Computed values

crystal & space group & functional & result & measured \\
\hline
rhombohedral Ta2GeC & R3m, No. 160 & PBEsol & near-Fermi-level density of states (DOS, window half-width ≈ 0.2 eV) 0.314 states/eV per atom; mean Fermi velocity ⟨vF⟩ 5.991 10⁵ m/s & - \\
rhombohedral titanium gold carbide (Ti2Au2C) & R-3m, No. 166 & HSE06 & near-Fermi-level density of states (DOS, window half-width ≈ 0.2 eV) 0.303 states/eV per atom & - \\
rock-salt TaC & Fm-3m & PBEsol & near-Fermi-level density of states (DOS, window half-width ≈ 0.2 eV) 0.309 states/eV per atom; mean Fermi velocity ⟨vF⟩ 9.581 10⁵ m/s; isotropically averaged Drude plasma energy 8.320 eV; orientation-averaged ρλ product 6.901 10⁻¹⁶ Ω m² & plasma energy = 7.9 eV (fit to optical phase data) \\
Mo & P6/mmm & PBEsol & near-Fermi-level density of states (DOS, window half-width ≈ 0.2 eV) 1.312 states/eV per atom; mean Fermi velocity ⟨vF⟩ 4.200 10⁵ m/s & - \\